Computed values

r²SCAN gives Ti3CrC (space group P4/mmm) a formation energy from the elements of -0.36 eV/atom.
r2SCAN+rVV10 predicts that LaBiHfO$_{5}$ (space group P2$_{1}$/c) (spin-paired calculation) has an atomic volume of 15.3 Å^3/atom.
r2SCAN+DMFT at 600 K with a fixed double counting predicts that Zr$_{4}$VMn$_{6}$Si (space group P$\bar{3}$m1) (double counting: fixed, bands: r2scan, kelvin: 600) has a proportion of states on the magnetic ions at the poorer edge of the DMFT band gap, defined as 0 if the gap is absent or set by a broad band of 0.00 %.
HSE06 gives NaCaAs (space group P4/nmm) a calculated smallest direct gap of 1.55 eV.
Experimentally, CuSiO3 (dehydrated dioptase, R-3) has a band gap of 3.52 eV (powder, 300 K, UV-VIS reflectance). r2SCAN+U predicts that CuSiO3 (space group C2/c) has a calculated electronic band gap of 2.25 eV.
r2SCAN+rVV10 predicts that LaBiSnS$_{5}$ (space group P2$_{1}$/m) has an atomic volume of 23.6 Å^3/atom.
r²SCAN predicts that Ca$_{3}$LaGaSb$_{4}$ (space group P2$_{1}$/c) has a mass density of 4.79 g/cm^3 and an E$_{coh}$ of 3.67 eV/atom.
r²SCAN predicts that BaCu$_{4}$O$_{5}$ (space group Pmma) has a largest atom-resolved magnetic moment of 0.58 μB and a saturation magnetic polarisation J$_{s}$ of 0.00 T.
r²SCAN gives Y$_{12}$Fe$_{2}$Ru$_{3}$Pb (space group Immm) an atomic volume of 25.6 Å^3/atom.
r²SCAN predicts that the (100) surface of HfZn (space group Pm-3m) has a surface energy of 2.10 J/m2.
r2SCAN+rVV10 predicts that MgGeBi$_{2}$ (space group P3m1) has a mass density of 7.16 g/cm^3, a decomposition energy (negative if stable) of 113 meV atom⁻¹, an E$_{coh}$ of 2.76 eV/atom and a total density of states (TDOS) at E$_{F}$ of 0.13 per eV per atom.
r2SCAN+U gives Cu3Be2O5 (space group C2) (remark: not an altermagnet) a current spin polarization along the optimal direction of 0.00 %, a max. AM spin splitting of 0.00 eV and a mean altermagnetic spin-splitting energy ⟨ΔE⟩ of 0.000 eV.